Computed values

Crystal & Symmetry & System & Theory & Remark & Calculated Eg [eV] & observed \\
\hline
BaIrRhO6 & P312 & +1% uniaxial strain along [0001] & HSE06 & doubtful & 0.48 & - \\
InGaB2As3Sb & Cm & - & optB88-vdW & - & 0.00 & - \\
D019 WCo3 & P63/mmc & - & WC & - & 0.00 & - \\
MgZn3O4 & P-43m & at 4 GPa & DD-r2SCANH & - & 3.97 & Mg0.25Zn0.75O (alloy, wurtzite, P63mc): band gap = 3.8 eV (film, 300 K, optical absorption) \\
rock-salt calcia & Fm-3m & - & HSE06 & - & 5.26 & band gap = 7.0 eV \\
NbVAu2 & P4/mmm & (110) biaxial strain, ε∥ = +1.5%, ε⊥ = 0 & HSE06 & - & 0.00 & - \\
K4SeSO6 & P3m1 & - & LDA & - & 4.27 & - \\
HfS & I41md & - & M06-SX & - & 0.42 & - \\
ZrPdCu & I4mm & - & PBEsol & - & 0.00 & - \\
BeZn3Te4 & P3m1 & - & HSE06 & - & 2.52 & - \\
Hg3Zn2Se2Te3 & Imm2 & - & r²SCAN & - & 0.00 & - \\
SrY2F8 & C2/m & -1% uniaxial strain along [001] & HSE06 & - & 9.41 & - \\
tetragonal hafnium dioxide & - & biaxially strained by +1.5% in the (110) plane & HSE06 & - & 6.37 & unstrained HfO2 (P21/c): band gap = 5.9 eV \\
Ca3MgPBiI2 & Pm & - & r2SCAN+rVV10 & - & 0.71 & - \\
Pb3SnSe4 & P4/mmm & - & HISS & - & 0.29 & - \\
ordered AlP0.5As0.5 & R-3m & - & AM05 & - & 0.36 & - \\
In2Al2N3As & Pm & - & HSE06 & - & 0.00 & - \\
Ti2N2O & Cmc21 & - & AM05 & - & 2.08 & - \\
ZrTa2C & Cmmm & -1% biaxial strain in the (001) plane & HISS & - & 0.00 & - \\
ordered AlP0.5Sb0.5 & C2/m & at the lattice parameters of Ga2PSb & HSE12s & - & 0.00 & - \\
ordered In0.5Al0.5S & I212121 & - & HSE06 & - & 0.00 & - \\
CaTi2Ga4 & I4/mmm & - & LDA (VWN) & - & 0.00 & - \\
ordered Sn0.25Ge0.75 & P-4m2 & - & HSE06 & - & 0.00 & - \\
ZrSn3S7Se & P3m1 & - & r2SCAN50 & - & 3.87 & - \\